Formula; Space group; Case; Functional; Result; experiment
MgPdAl; Amm2; neutral Al vacancy, Al-rich; r2SCAN; formation energy 0.86 eV; -
AlRuO4; P21/c; -; HSE06; magnetic moment 0.00 μB per atom; -
MgZnSi₂P₄; I4̄, #82; -; TASK; calculated band gap 2.09 eV; -
Mg₃FeO₄; C2/m, #12; -; r²SCAN+U+rVV10; bulk modulus 158 GPa; Mg0.75Fe0.25O (alloy, Fm-3m): bulk modulus = 160 GPa (300 K, spin-crossover EOS refit)
pseudowollastonite-type strontium metasilicate; -; -; r²SCANh; volume 14.8 Å³ per atom; volume = 14.92 Å³/atom (293 K, diffraction)
monoclinic Li2SnO3; C2/c; (001) surface; r2SCAN; "semilocal electron affinity 0.91 eV; semilocal ionisation energy 5.11 eV"; -
Ag₃SnAs₇; P2₁/m, #11; -; HSE06; calculated band gap 0.50 eV; -
Y₂Te₅; Cmcm, #63; -; PBEsol; magnetic moment 0.00 μB per atom; -
V₂Pt₃; I4/mmm, #139; (001) face; PBEsol; surface energy 1.73 J/m²; -
Sr₄Bi₂O; I4mm, #107; (101) face; r²SCAN+rVV10; surface energy 0.78 J/m²; -
InHf₄N₃; P6₃/mmc, #194; (0001) face; RPBE; "adsorption energy of H by RPBE -1.18 eV; adsorption energy of OH by RPBE -2.02 eV; adsorption energy of H less that of OH by RPBE 0.84 eV"; -
K2Te3; Pnma; -; HSE06; "calculated least direct gap 1.52 eV; calculated band gap with spin-orbit coupling 1.23 eV"; -
Hf₃SiO₈; I4̄2m, #121; -; G0W0@r²SCAN; calculated excess of the least direct gap over the band gap by G0W0, before the exciton 0.26 eV; -
GaAl₂P₃; Cc, #9; -; r2SCAN; "density 2.93 g/cm³; energy above competing phases 3 meV/atom; cohesive energy 4.03 eV/atom"; -
RuPt8Ga7Sn8; F-43m; -; r2SCAN; "density 10.81 g/cm³; energy above competing phases 80 meV/atom; cohesive energy 4.54 eV/atom; states at Fermi level 0.37 per eV per atom"; -
rutile molybdenum(IV) oxide; -; -; r²SCAN+U+rVV10; "shear modulus 99 GPa; Young's modulus 261 GPa"; -
Y2MgGa2; P4/mbm; -; r2SCAN; volume 23.3 Å³ per atom; -
Tl₃Te₂; P3̄m1, #164; (101̄0) face; r2SCAN; surface energy 0.11 J/m²; -
Sr₄Mg₃BeCo₄(PO₄)₈; P1, #1; -; r²SCAN+U; "density 3.90 g/cm³; energy above competing phases 25 meV/atom"; -
Ti₉C₂N₄; P3̄c1, #165; (112̄6) face; PBEsol; work function 3.43 eV; -
wurtzite AlN; P63mc; -; r²SCANh; "calculated least direct gap 5.67 eV; density 3.29 g/cm³; energy above competing phases -1648 meV/atom"; band gap = 6.0 eV (direct), density = 3.26 g/cm³ (point group 6mm)
MgZn₂S₃; Fdd2, #43; -; r²SCAN+rVV10; formation energy -1.18 eV per atom; -
Cu₄Te₃Se; Pmn2₁, #31; neutral vacancy on the Cu sublattice, in the copper-rich limit; r2SCAN; formation energy 1.05 eV; -
K₂BeSnTe₄; I4̄2m, #121; (110) face; r²SCAN+rVV10; surface energy 0.30 J/m²; -